Simulation summary

At the N12 level, the Co-In-Sn compound Co4In3Sn3 (space group P2/c) (remark: doubtful: it includes the strain energy of another functional's geometry) shows an enthalpy of formation of -0.16 eV/atom. According to PET-OMat-S+D3(BJ) (machine-learned potential), Sc3Ga2Al2N7 (scandium gallium aluminum nitride) (space group R3m) (under uniaxial strain of +1.2% in the [11-20] direction) has a cell volume per atom of 10.0 Å3/atom. At the PET-OMat-S (machine-learned potential) level, KCoO2 (potassium cobalt oxide) (space group P6_3/mmc) shows a frequency of the lowest Γ-point optical mode (negative values denote imaginary frequencies) of 78.82 cm⁻¹. At the HSE level, the Mo-Rh compound MoRh (space group Pmma) shows a calculated band gap of 0.00 eV. Measurements on MoRh (phase not stated) find a band gap of 0 eV (a metal, no gap). At the PET-OMat-S (machine-learned potential) level, ZnNi3S4 (space group P-43m) shows a cell volume per atom of 16.6 Å3/atom. At the GGA-PBEsol level, the Pt-Ti compound PtTi (space group Pnma) shows a cell volume per atom of 15.3 Å3/atom. As measured, PtTi (Pm-3m) has a volume of 16.26 Å³/atom (diffraction). According to HSE, the Pu-Tl compound PuTl3 (space group Pm-3m) has a calculated band gap of 0.00 eV. At the SG4 level, Nb8Sn3AuC4 (niobium tin gold carbide) (space group Imm2) (under an applied pressure of 1.5 GPa) shows a D(E) averaged from about 0.4 eV below to about 0.4 eV above EF of 0.503 states/eV per atom. At the MACE-MPA-0 (machine-learned potential) level, VWCN (space group P3m1) (under uniaxial strain of +1.6% in the [1-100] direction) shows a cell volume per atom of 9.6 Å3/atom. According to r²SCAN, Li3SbTe4 (space group Cmmm) has an enthalpy of formation of -0.58 eV/atom. According to MACE-MPA-0 (machine-learned potential), Al3ScO6 (aluminum scandium oxide) (space group R-3) (remark: without LO-TO splitting) has a highest phonon wavenumber at q = 0 (without LO–TO splitting) of 771 cm⁻¹. According to r2SCAN+SOC, ErPSe4 (space group I41/amd) has a magnetization M of 0.48 μB per atom.